Relaxed structures from a DFT study of interstitial Cl in Sb2Se3 (Pnma)

They can include metastable forms and reference structures, such as a clean host or a free molecule. Learned potentials proposed many of the starting structures, and made any amorphous part.

A periodic cell (ClSb24Se36, charge +2, net moment 1 μB), relaxed in HSE06 with forces of up to 0.14 eV/Å left:
61
Lattice="0 0 -11.609 0 -11.9659 0 -12.0115 0 0" pbc="T T T"
Sb -4.191 -8.899 -11.106
Sb -4.23 -4.89 -11.145
Sb -4.389 -0.939 -11.014
Cl -10.123 -8.508 -10.876
Se -10.406 -4.97 -10.918
Se -10.603 -1.084 -10.85
Se -6.538 -8.905 -10.086
Se -6.56 -4.927 -10.062
Se -6.73 -0.947 -9.957
Sb -11.677 -3.103 -9.619
Sb -11.508 -6.908 -9.48
Se -3.361 -6.921 -9.369
Se -3.444 -10.928 -9.328
Se -3.436 -2.916 -9.324
Sb -11.678 -11.305 -9.162
Se -9.398 -10.966 -8.017
Se -9.375 -7.012 -7.97
Se -9.487 -3.037 -8.037
Sb -5.468 -6.905 -7.756
Sb -5.54 -10.878 -7.707
Sb -5.556 -2.91 -7.732
Se -0.487 -5.117 -7.307
Se -0.518 -1.029 -7.267
Se -0.537 -9.012 -7.208
Se -4.358 -8.889 -6.36
Se -4.382 -4.898 -6.38
Se -4.436 -0.911 -6.367
Sb -10.097 -5.006 -6.3
Sb -10.166 -9.089 -6.177
Sb -10.16 -1.157 -6.13
Sb -1.656 -6.939 -5.41
Sb -1.649 -10.918 -5.332
Sb -1.728 -3.061 -5.327
Se -7.511 -10.943 -5.129
Se -7.457 -6.951 -5.125
Se -7.503 -2.96 -5.137
Se -11.298 -2.994 -4.434
Se -11.302 -10.999 -4.277
Se -11.283 -6.926 -4.344
Sb -6.373 -8.954 -3.756
Sb -6.366 -4.956 -3.735
Sb -6.415 -0.965 -3.735
Se -2.344 -4.954 -3.572
Se -2.444 -1.122 -3.631
Se -2.356 -8.969 -3.528
Sb -0.091 -8.612 -2.313
Se -8.48 -8.906 -2.166
Se -8.486 -4.936 -2.176
Se -8.536 -0.958 -2.142
Sb -0.373 -1.152 -1.976
Sb -0.2 -4.867 -1.926
Se -5.254 -6.907 -1.489
Se -5.41 -10.934 -1.405
Se -5.359 -2.934 -1.415
Se -2.035 -11.443 -0.885
Se -1.298 -6.857 -0.762
Se -1.519 -3.07 -0.589
Sb -7.752 -10.922 -0.38
Sb -7.585 -6.93 -0.394
Sb -7.711 -2.975 -0.369
Se -0.444 -10.046 -0.022

A periodic cell (ClSb24Se36, charge +1), relaxed in HSE06:
61
Lattice="0 0 -11.609 0 -11.9659 0 -12.0115 0 0" pbc="T T T"
Se -0.906 -9.825 -11.517
Sb -4.233 -8.943 -11.081
Sb -4.232 -4.931 -11.13
Sb -4.426 -0.987 -11.009
Cl -10.161 -8.522 -10.919
Se -10.378 -4.936 -10.926
Se -10.61 -0.979 -10.922
Se -6.593 -8.938 -10.055
Se -6.562 -4.965 -10.058
Se -6.775 -0.991 -9.942
Sb -11.619 -3.035 -9.622
Sb -11.482 -6.871 -9.481
Se -3.368 -6.964 -9.364
Se -3.47 -10.962 -9.323
Se -3.427 -2.967 -9.314
Sb -11.725 -11.235 -9.172
Se -9.426 -10.909 -8.057
Se -9.446 -2.972 -8.077
Se -9.356 -6.996 -7.993
Sb -5.563 -10.909 -7.698
Sb -5.474 -6.941 -7.733
Sb -5.549 -2.953 -7.728
Se -0.463 -5.072 -7.35
Se -0.499 -1.019 -7.274
Se -0.527 -8.972 -7.225
Se -4.356 -8.929 -6.363
Se -4.382 -4.935 -6.37
Se -4.43 -0.941 -6.38
Sb -10.091 -4.968 -6.298
Sb -10.16 -9.031 -6.188
Sb -10.14 -1.081 -6.173
Sb -1.597 -6.949 -5.394
Sb -1.608 -10.907 -5.287
Sb -1.701 -3.035 -5.34
Se -7.503 -10.977 -5.12
Se -7.449 -7.001 -5.123
Se -7.498 -2.999 -5.135
Se -11.272 -2.96 -4.47
Se -11.235 -6.883 -4.386
Se -11.24 -10.995 -4.314
Sb -6.354 -8.995 -3.739
Sb -6.358 -4.995 -3.74
Sb -6.407 -1.006 -3.731
Se -2.314 -4.932 -3.576
Se -2.389 -1.099 -3.633
Se -2.262 -8.937 -3.49
Se -8.469 -8.951 -2.171
Se -8.488 -4.981 -2.193
Sb -0.044 -8.609 -2.136
Se -8.533 -0.997 -2.147
Sb -0.167 -4.82 -1.977
Sb -0.304 -1.102 -1.915
Se -5.262 -6.944 -1.496
Se -5.435 -10.978 -1.395
Se -5.366 -2.981 -1.429
Se -2.109 -11.508 -0.924
Se -1.299 -6.781 -0.764
Se -1.485 -3.039 -0.612
Sb -7.597 -6.985 -0.403
Sb -7.716 -3.027 -0.375
Sb -7.763 -10.973 -0.347

A periodic cell (ClSb24Se36, charge -1), relaxed in HSE06:
61
Lattice="0 0 -11.609 0 -11.9659 0 -12.0115 0 0" pbc="T T T"
Sb -4.143 -8.957 -11.234
Sb -4.267 -4.967 -11.166
Sb -4.265 -0.979 -11.173
Se -10.554 -5.034 -11.012
Se -10.552 -1.037 -11.008
Se -10.58 -9.018 -10.92
Se -6.522 -9.003 -10.298
Se -6.619 -5.036 -10.122
Se -6.625 -0.955 -10.134
Sb -11.84 -11.036 -9.715
Sb -11.841 -6.992 -9.712
Sb -11.72 -3.032 -9.717
Se -3.445 -10.94 -9.424
Se -3.471 -7.015 -9.414
Se -3.486 -2.979 -9.407
Se -9.734 -11.079 -8.114
Se -9.735 -6.896 -8.116
Se -9.61 -3.004 -8.09
Sb -5.59 -2.959 -7.754
Sb -5.57 -10.918 -7.716
Sb -5.605 -6.959 -7.707
Cl -7.603 -8.976 -7.372
Se -0.752 -8.969 -7.349
Se -0.753 -4.942 -7.281
Se -0.754 -1.027 -7.275
Se -4.391 -4.913 -6.452
Sb -10.346 -8.991 -6.42
Se -4.362 -8.934 -6.418
Se -4.391 -1.019 -6.436
Sb -10.379 -4.983 -6.308
Sb -10.377 -1.034 -6.311
Sb -1.764 -10.946 -5.388
Sb -1.766 -6.948 -5.39
Sb -1.81 -2.965 -5.383
Se -7.446 -11.105 -5.176
Se -7.429 -6.896 -5.163
Se -7.539 -3.031 -5.234
Se -11.421 -10.965 -4.359
Se -11.42 -6.981 -4.365
Se -11.465 -2.993 -4.327
Sb -6.387 -9.007 -3.812
Sb -6.378 -4.948 -3.789
Sb -6.39 -1.083 -3.8
Se -2.501 -8.956 -3.59
Se -2.537 -4.994 -3.58
Se -2.538 -0.957 -3.578
Se -8.526 -8.982 -2.272
Se -8.504 -4.963 -2.218
Se -8.508 -1.059 -2.225
Sb -0.353 -8.942 -2.079
Sb -0.379 -4.943 -2.08
Sb -0.373 -0.975 -2.088
Se -5.362 -10.994 -1.582
Se -5.352 -6.971 -1.566
Se -5.37 -2.994 -1.398
Se -1.52 -10.932 -0.735
Se -1.521 -6.948 -0.726
Se -1.543 -2.956 -0.703
Sb -7.674 -10.97 -0.457
Sb -7.669 -7.022 -0.456
Sb -7.739 -3.013 -0.406

A periodic cell (ClSb24Se36, charge +3), relaxed in DD-RSH-CAM with forces of up to 0.11 eV/Å left:
61
Lattice="0 0 -11.609 0 -11.9659 0 -12.0115 0 0" pbc="T T T"
Sb -4.253 -9.043 -11.363
Sb -4.286 -4.998 -11.277
Sb -4.261 -1.045 -11.093
Se -10.461 -9.088 -10.996
Se -10.478 -5.083 -10.951
Se -10.497 -1.113 -10.972
Se -6.693 -9.12 -10.329
Se -6.723 -5.044 -10.226
Se -6.691 -1.019 -10.116
Sb -11.598 -11.059 -9.586
Sb -11.584 -7.094 -9.596
Sb -11.636 -3.096 -9.561
Se -3.705 -7.066 -9.454
Se -3.551 -11.001 -9.434
Se -3.59 -3.066 -9.38
Sb -6.196 -7.112 -8.658
Se -9.472 -11.056 -8.015
Sb -5.76 -11.12 -7.957
Se -9.465 -7.071 -8.015
Se -9.495 -3.075 -8.009
Sb -5.787 -2.988 -7.844
Se -0.589 -9.037 -7.262
Se -0.597 -5.055 -7.257
Se -0.599 -1.07 -7.265
Cl -4.466 -9.502 -6.48
Se -4.597 -1.048 -6.533
Sb -10.263 -9.117 -6.2
Sb -10.253 -5.05 -6.222
Sb -10.254 -1.089 -6.207
Se -4.852 -6.603 -6.032
Se -4.362 -4.343 -6.016
Sb -1.679 -11.024 -5.343
Sb -1.666 -7.023 -5.282
Sb -1.587 -3.03 -5.294
Se -7.537 -11.017 -5.16
Se -7.113 -6.944 -5.178
Se -7.594 -3.063 -5.135
Se -11.337 -11.046 -4.284
Se -11.243 -3.062 -4.252
Se -11.328 -7.066 -4.246
Sb -6.316 -1.063 -4.029
Sb -6.259 -9.176 -3.653
Se -2.519 -9.035 -3.57
Se -2.504 -1.055 -3.576
Se -2.451 -5.037 -3.531
Sb -6.333 -4.835 -3.531
Se -8.56 -9.019 -2.397
Se -8.587 -1.066 -2.409
Se -8.654 -5.037 -2.312
Sb -0.414 -9.004 -1.957
Sb -0.37 -5.03 -1.902
Sb -0.426 -1.035 -1.931
Se -5.455 -11.051 -1.543
Se -5.461 -7.028 -1.543
Se -5.509 -3.017 -1.441
Sb -7.9 -11.135 -0.631
Se -1.574 -10.989 -0.59
Sb -7.89 -7.083 -0.581
Se -1.559 -7.011 -0.569
Sb -7.98 -2.974 -0.603
Se -1.584 -3.031 -0.586

A periodic cell (ClSb24Se36, charge +2, net moment 1 μB), relaxed in DD-RSH-CAM:
61
Lattice="0 0 -11.609 0 -11.9659 0 -12.0115 0 0" pbc="T T T"
Sb -4.184 -8.9 -11.106
Sb -4.222 -4.89 -11.145
Sb -4.385 -0.937 -11.013
Cl -10.123 -8.511 -10.882
Se -10.405 -4.97 -10.926
Se -10.6 -1.079 -10.866
Se -6.54 -8.903 -10.08
Se -6.563 -4.927 -10.057
Se -6.736 -0.947 -9.947
Sb -11.687 -3.098 -9.627
Sb -11.516 -6.915 -9.482
Se -3.353 -6.919 -9.363
Se -3.44 -10.93 -9.32
Se -3.432 -2.914 -9.317
Sb -11.68 -11.3 -9.162
Se -9.479 -3.029 -8.05
Se -9.393 -10.967 -8.018
Se -9.369 -7.017 -7.976
Sb -5.476 -6.903 -7.752
Sb -5.552 -10.877 -7.704
Sb -5.57 -2.909 -7.73
Se -0.495 -5.112 -7.32
Se -0.528 -1.041 -7.263
Se -0.538 -9.013 -7.217
Se -4.356 -8.888 -6.353
Se -4.381 -4.893 -6.373
Se -4.439 -0.91 -6.359
Sb -10.095 -5.004 -6.304
Sb -10.161 -9.081 -6.173
Sb -10.155 -1.154 -6.135
Sb -1.66 -6.94 -5.408
Sb -1.654 -10.925 -5.334
Sb -1.728 -3.065 -5.325
Se -7.513 -10.942 -5.137
Se -7.455 -6.948 -5.132
Se -7.504 -2.962 -5.144
Se -11.291 -3.002 -4.427
Se -11.299 -11.003 -4.271
Se -11.276 -6.918 -4.349
Sb -6.363 -8.953 -3.761
Sb -6.353 -4.954 -3.735
Sb -6.404 -0.965 -3.739
Se -2.35 -4.962 -3.562
Se -2.453 -1.119 -3.625
Se -2.356 -8.969 -3.524
Sb -0.082 -8.625 -2.313
Se -8.485 -8.904 -2.173
Se -8.49 -4.936 -2.184
Se -8.541 -0.958 -2.149
Sb -0.361 -1.15 -1.976
Sb -0.189 -4.871 -1.918
Se -5.251 -6.906 -1.496
Se -5.409 -10.933 -1.409
Se -5.355 -2.931 -1.42
Se -2.038 -11.448 -0.881
Se -1.296 -6.866 -0.755
Se -1.518 -3.07 -0.582
Sb -7.76 -10.921 -0.377
Sb -7.592 -6.93 -0.393
Sb -7.719 -2.973 -0.367
Se -0.459 -10.034 -0.003

A periodic cell (ClSb24Se36, charge +1), relaxed in DD-RSH-CAM with forces of up to 0.10 eV/Å left:
61
Lattice="0 0 -11.609 0 -11.9659 0 -12.0115 0 0" pbc="T T T"
Se -0.924 -9.806 -11.507
Sb -4.221 -8.941 -11.077
Sb -4.218 -4.929 -11.132
Sb -4.415 -0.984 -11.006
Cl -10.154 -8.514 -10.928
Se -10.379 -4.938 -10.934
Se -10.604 -0.984 -10.935
Se -6.593 -8.938 -10.05
Se -6.559 -4.963 -10.058
Se -6.778 -0.99 -9.936
Sb -11.636 -3.037 -9.632
Sb -11.488 -6.877 -9.477
Se -3.362 -6.958 -9.356
Se -3.466 -10.961 -9.314
Se -3.419 -2.967 -9.308
Sb -11.759 -11.231 -9.186
Se -9.434 -10.923 -8.073
Se -9.452 -2.973 -8.081
Se -9.344 -7 -7.994
Sb -5.578 -10.907 -7.695
Sb -5.484 -6.937 -7.728
Sb -5.557 -2.949 -7.726
Se -0.473 -5.07 -7.353
Se -0.515 -1.036 -7.261
Se -0.535 -8.974 -7.233
Se -4.357 -8.923 -6.353
Se -4.379 -4.93 -6.361
Se -4.433 -0.935 -6.366
Sb -10.092 -4.962 -6.301
Sb -10.156 -9.033 -6.197
Sb -10.142 -1.077 -6.178
Sb -1.615 -6.947 -5.375
Sb -1.62 -10.93 -5.292
Sb -1.698 -3.033 -5.336
Se -7.506 -10.978 -5.132
Se -7.445 -7 -5.133
Se -7.495 -3.003 -5.146
Se -11.261 -2.97 -4.461
Se -11.233 -6.904 -4.379
Se -11.242 -10.996 -4.311
Sb -6.348 -8.994 -3.744
Sb -6.345 -4.995 -3.739
Sb -6.4 -1.005 -3.738
Se -2.319 -4.935 -3.56
Se -2.388 -1.095 -3.611
Se -2.27 -8.945 -3.491
Se -8.477 -8.946 -2.179
Se -8.492 -4.979 -2.201
Se -8.539 -0.996 -2.151
Sb -0.037 -8.62 -2.149
Sb -0.151 -4.824 -1.972
Sb -0.267 -1.094 -1.911
Se -5.263 -6.943 -1.501
Se -5.429 -10.972 -1.401
Se -5.361 -2.976 -1.437
Se -2.097 -11.504 -0.915
Se -1.286 -6.79 -0.757
Se -1.474 -3.029 -0.608
Sb -7.77 -10.968 -0.35
Sb -7.608 -6.981 -0.406
Sb -7.72 -3.025 -0.378

A periodic cell (ClSb24Se36, charge -1), relaxed in DD-RSH-CAM:
61
Lattice="0 0 -11.609 0 -11.9659 0 -12.0115 0 0" pbc="T T T"
Sb -4.14 -8.956 -11.243
Sb -4.262 -4.967 -11.171
Sb -4.26 -0.984 -11.177
Se -10.551 -5.037 -11.021
Se -10.552 -1.039 -11.014
Se -10.578 -9.02 -10.926
Se -6.523 -9.006 -10.296
Se -6.617 -5.038 -10.106
Se -6.625 -0.951 -10.12
Sb -11.852 -11.038 -9.717
Sb -11.851 -6.992 -9.715
Sb -11.731 -3.035 -9.722
Se -3.449 -10.942 -9.42
Se -3.476 -7.012 -9.408
Se -3.489 -2.982 -9.399
Se -9.72 -11.08 -8.128
Se -9.72 -6.898 -8.13
Se -9.604 -3 -8.094
Sb -5.58 -10.915 -7.701
Sb -5.617 -6.959 -7.692
Sb -5.603 -2.956 -7.742
Cl -7.599 -8.977 -7.382
Se -0.762 -8.968 -7.347
Se -0.761 -4.935 -7.283
Se -0.761 -1.032 -7.278
Sb -10.344 -8.993 -6.428
Se -4.364 -8.931 -6.4
Se -4.393 -4.912 -6.444
Se -4.396 -1.016 -6.423
Sb -10.373 -4.989 -6.317
Sb -10.372 -1.026 -6.316
Sb -1.77 -10.953 -5.385
Sb -1.774 -6.946 -5.386
Sb -1.822 -2.964 -5.378
Se -7.448 -11.103 -5.186
Se -7.434 -6.9 -5.168
Se -7.539 -3.032 -5.243
Se -11.417 -10.959 -4.351
Se -11.417 -6.986 -4.361
Se -11.459 -2.995 -4.331
Sb -6.376 -9.008 -3.818
Sb -6.368 -4.954 -3.801
Sb -6.381 -1.078 -3.813
Se -2.496 -8.958 -3.584
Se -2.543 -4.992 -3.57
Se -2.547 -0.958 -3.566
Se -8.528 -8.98 -2.277
Se -8.496 -4.96 -2.22
Se -8.502 -1.062 -2.228
Sb -0.338 -8.943 -2.072
Sb -0.366 -4.941 -2.078
Sb -0.36 -0.975 -2.087
Se -5.36 -10.996 -1.594
Se -5.352 -6.968 -1.582
Se -5.376 -2.994 -1.414
Se -1.521 -10.933 -0.729
Se -1.52 -6.945 -0.72
Se -1.542 -2.953 -0.693
Sb -7.679 -10.969 -0.459
Sb -7.672 -7.022 -0.455
Sb -7.743 -3.012 -0.391

A periodic cell (ClSb24Se36, charge +2, atomic moments summing to 0.7 μB), relaxed in r2SCAN+rVV10 with forces of up to 0.10 eV/Å left:
61
Lattice="0 0 -11.609 0 -11.9659 0 -12.0115 0 0" pbc="T T T"
Se -0.448 -10.025 -11.606
Sb -4.175 -8.908 -11.104
Sb -4.218 -4.898 -11.135
Sb -4.378 -0.944 -11.003
Cl -10.094 -8.526 -10.877
Se -10.389 -4.975 -10.93
Se -10.588 -1.068 -10.872
Se -6.548 -8.901 -10.073
Se -6.579 -4.932 -10.045
Se -6.747 -0.949 -9.935
Sb -11.702 -3.097 -9.642
Sb -11.531 -6.932 -9.502
Se -3.414 -10.931 -9.298
Se -3.337 -6.93 -9.342
Se -3.415 -2.921 -9.291
Sb -11.68 -11.284 -9.159
Se -9.46 -3.019 -8.072
Se -9.38 -10.94 -8.038
Se -9.359 -7.013 -8.001
Sb -5.566 -10.877 -7.696
Sb -5.494 -6.906 -7.741
Sb -5.593 -2.915 -7.722
Se -0.502 -5.115 -7.33
Se -0.537 -1.046 -7.272
Se -0.551 -9.01 -7.227
Se -4.382 -4.894 -6.361
Se -4.435 -0.915 -6.359
Se -4.353 -8.889 -6.338
Sb -10.078 -5 -6.315
Sb -10.155 -9.076 -6.174
Sb -10.143 -1.142 -6.137
Sb -1.667 -6.945 -5.412
Sb -1.663 -10.918 -5.328
Sb -1.747 -3.073 -5.322
Se -7.507 -2.962 -5.156
Se -7.513 -10.942 -5.146
Se -7.457 -6.945 -5.142
Se -11.291 -2.995 -4.422
Se -11.29 -10.998 -4.258
Se -11.269 -6.889 -4.339
Sb -6.342 -8.95 -3.77
Sb -6.33 -4.95 -3.748
Sb -6.38 -0.967 -3.749
Se -2.479 -1.129 -3.62
Se -2.366 -8.973 -3.495
Se -2.366 -4.967 -3.541
Sb -0.071 -8.611 -2.304
Se -8.502 -8.909 -2.192
Se -8.501 -4.939 -2.209
Se -8.556 -0.959 -2.177
Sb -0.364 -1.157 -1.97
Sb -0.175 -4.869 -1.9
Se -5.231 -6.908 -1.512
Se -5.415 -10.94 -1.417
Se -5.343 -2.935 -1.429
Se -2.038 -11.455 -0.871
Se -1.326 -6.861 -0.744
Se -1.536 -3.076 -0.57
Sb -7.779 -10.93 -0.379
Sb -7.591 -6.929 -0.405
Sb -7.728 -2.97 -0.376
